Calculated properties

[DFT-r2SCAN] Sr₂AgF₇ (C2/c): density ρ = 4.81 g/cm3, signed distance to the hull of all other phases (positive above) = 21 meV/atom, cohesive energy = 4.28 eV per atom
[DFT-r2SCAN] SrNb₂O₅ (Cmmm): total magnetic moment per atom = 0.00 μB/atom
[DFT-r2SCAN] Ca3RuO6 (R-3): mean atomic volume = 13.7 Å^3/atom
[DFT-r2SCAN] MnIr₂ (P3̄m1): density ρ = 17.51 g/cm3, signed distance to the hull of all other phases (positive above) = 71 meV/atom, cohesive energy = 6.08 eV per atom, total density of states (TDOS) at E_F = 0.77 per eV per atom
[r2SCAN+rVV10] Tl₄O(CO₃) (Pc): density ρ = 8.34 g/cm3, signed distance to the hull of all other phases (positive above) = 15 meV/atom, cohesive energy = 4.21 eV per atom
[r2SCAN+U] NaLi3Mo2Tc2O12 (Pn-3): modulus of rigidity = 108 GPa, modulus of elasticity in tension = 264 GPa
[r2SCAN+rVV10] NbRuS₄ (P1̄): density ρ = 4.67 g/cm3, signed distance to the hull of all other phases (positive above) = 88 meV/atom, cohesive energy = 5.19 eV per atom
[DFT-r2SCAN] Cu₆ThO₈ (Fm3̄m): total magnetic moment per atom = 0.00 μB/atom
[r2SCAN+U+rVV10] LaFeSnO₅ (P1̄): enthalpy of formation = -2.48 eV per atom
[DFT-r2SCAN] BaAu2S2 (I41/amd): mean atomic volume = 27.1 Å^3/atom [lab value: volume = 26.10 Å³/atom (293 K, diffraction)]
[DFT-r2SCAN] Sr2LaScO5 (P21/c): enthalpy of formation = -3.33 eV per atom
[r2SCAN+rVV10] MgFe₃Cu₂Al₄ (P4/mmm), no spin: density ρ = 5.73 g/cm3, cohesive energy = 4.12 eV per atom, total density of states (TDOS) at E_F = 0.903 per eV per atom
[DFT-r2SCAN] Ca₅Bi₆NiO₁₂Cl₆ (Amm2): density ρ = 5.74 g/cm3, signed distance to the hull of all other phases (positive above) = 37 meV/atom, cohesive energy = 4.40 eV per atom
[the learned potential PET-MAD, at its own relaxed structure and not DFT's] ScRuSn (I4/mmm): volume V after geometry optimisation with a machine-learned force field = 21.27 Å^3/atom, formation energy ΔE_f with structures relaxed and evaluated by a machine-learned interatomic potential = -0.166 eV per atom, MLIP energy above competing phases (MLIP-relaxed structures) = 451 meV/atom
[r2SCAN+rVV10] Ru₂SiO₇ (C222₁): density ρ = 5.09 g/cm3, cohesive energy = 5.42 eV per atom
[DFT-HSE06] K₃Tc₂O₄F₃ (I4/mmm): theoretical band gap = 1.83 eV
[DFT-r2SCAN] Pb₃Ti₂O₇ (I4/mmm): total magnetic moment per atom = 0.00 μB/atom
[DFT-r2SCAN] Cu₂Zn₂O₃ (I4₁/amd): density ρ = 5.78 g/cm3, signed distance to the hull of all other phases (positive above) = 168 meV/atom, cohesive energy = 3.74 eV per atom
[r2SCAN+U] Mo₁₉O₄₉ (P1): mean atomic volume = 18.4 Å^3/atom
[DFT-r2SCAN] scandium aluminate (ScAlO₃) (Cmcm): incompressibility = 233 GPa [lab value: ScAlO3 (Pnma): bulk modulus = 218 GPa (isothermal equation of state from diffraction to 5.2 GPa)]
[DFT-r2SCAN] CoSbTe(110) surface (Pmn2₁), no spin: E_vac − E_F = 4.67 eV
[DFT-r2SCAN] TiTaMn₄ (F4̄3m): enthalpy of formation = -0.07 eV per atom
[r2SCAN+rVV10] Sc₃Hf₂Co₂Pd₄In₂Sb₃(001) surface (I4̄m2): surface energy = 1.52 J m-2
[r2SCAN+rVV10] Fe2Ga2Te5 (C2): enthalpy of formation = -0.19 eV per atom
[DFT-r2SCAN] B20 RuGe (P2₁3): density ρ = 10.09 g/cm3, cohesive energy = 5.35 eV per atom
[r2SCAN+rVV10] CoNbTe₂ (P2₁/c): mean atomic volume = 22.8 Å^3/atom [lab value: volume = 22.37 Å³/atom (298 K, diffraction)]
[DFT-r2SCAN] iron platinum (FePt) (Imma): density ρ = 14.96 g/cm3, signed distance to the hull of all other phases (positive above) = 28 meV/atom, cohesive energy = 5.49 eV per atom, total density of states (TDOS) at E_F = 0.45 per eV per atom [lab value: FePt (tetraferroplatinum, P4/mmm): density = 15.07 g/cm³]
[DFT-r2SCAN] ErCoGe (P6₃mc) (remark: 4f moments left out): total magnetic moment per atom = 0.00 μB/atom
[r2SCAN+U] Ni₂MoO₅ (P1̄): maximum atomic magnetic moment μ_max = 1.68 μB, μ_0M_s = 0.00 T, lowest energy among non-FM spin configurations, referenced to FM = -14 meV per magnetic atom
[r2SCAN+rVV10] RuV₂O₇ (Fmmm): total magnetic moment per atom = 0.00 μB/atom
[DFT-r2SCAN] Li₃NiPd₁₂B₂ (Cm): density ρ = 9.09 g/cm3, signed distance to the hull of all other phases (positive above) = 24 meV/atom, cohesive energy = 4.25 eV per atom, total density of states (TDOS) at E_F = 0.41 per eV per atom
[DFT-r2SCAN] Mn₂NiPdCu₄ (P4/mmm): density ρ = 8.79 g/cm3, signed distance to the hull of all other phases (positive above) = 75 meV/atom, cohesive energy = 3.98 eV per atom, total density of states (TDOS) at E_F = 0.26 per eV per atom